monoclinic C₂F₃N (P2₁/c, No. 14), at p = 1.5 GPa; r2SCAN+D3(BJ); calculated minimum vertical band gap 7.359 eV
tetragonal Ta₄Ir₅Bi₅ (I4̄, No. 82); r²SCAN; E_form -0.25 eV per atom
orthorhombic NaRuFeP₂ (F222, No. 22), atomic ordering with F222 symmetry; r²SCAN; average volume per atom 14.5 Å3/atom
orthorhombic LaPd (Pnma, No. 62); GGA-PBEsol; Debye temperature (elastic) 178.4 K
tetragonal manganese mononitride (I4/mmm, No. 139), ε_biax = +1% in the (001) plane; LDA; magnetic moment per atom 0.00 μ_B/atom
tetragonal ordered AcY₂O₄I₀.₅Br₀.₅ (I4/mmm, No. 139); GGA-PBEsol; hole eff. mass (directional harmonic avg.) 1.441 m₀
monoclinic ordered CdGeP₀.₅As₁.₅ (C2, No. 5); r2SCAN+D3(BJ) (remark: doubtful: it includes the strain energy of another functional's geometry); E_form -0.13 eV per atom
triclinic K₂CaTiSe₄ (P1, No. 1); PET-OMat-S (machine-learned potential); G_VRH 17.32 GPa; Young's modulus E in the Hill approximation 43.29 GPa; highest Γ-point phonon frequency of the simulation cell 318.9 cm-1; energy relative to the P2/m ordering -21.35 meV/atom; ν_VRH 0.250; polycrystalline longitudinal elastic wave velocity vl 3.806 km s⁻¹
monoclinic ordered CdS₀.₆₂₅Se₀.₁₂₅Te₀.₂₅ (P2/m, No. 10); r²SCAN; avg. NN distance at the Cd site (6 neighbors) 2.832 angstrom
orthorhombic ordered In₀.₃₇₅Ga₀.₆₂₅Sb₀.₆₂₅As₀.₃₇₅ (Pmm2, No. 25), ε_biax = +0.5% in the (100) plane; vdW-DF2; average volume per atom 33.1 Å3/atom
Ni3Ti-type TiPt₃, ε_biax = +1% in the (101̄0) plane; r²SCAN; average volume per atom 15.3 Å3/atom; vs lab value: unstrained TiPt3 (P-3m1): volume = 14.61 Å³/atom (diffraction)
tetragonal CaMg₂Ag₄ (I4/mmm, No. 139); GGA-PBEsol (remark: doubtful); electronic DOS in a window of about ±0.2 eV centered on the Fermi energy 0.344 states/eV per atom
orthorhombic IrCuZn₆ (Pmm2, No. 25); optPBE-vdW; electronic DOS in a window of about ±0.2 eV centered on the Fermi energy 0.319 states/eV per atom
orthorhombic Co₆In₅Al (Cmmm, No. 65); r2SCAN+rVV10 (remark: doubtful: it includes the strain energy of another functional's geometry); E_form 0.09 eV per atom
cubic cesium bromide (Pm3̄m, No. 221), in the TlBr lattice; WC; conduction-band effective mass 0.48 m₀
B7N2P5 (I-4m2); GGA-PBEsol; conduction-band effective mass 0.30 m₀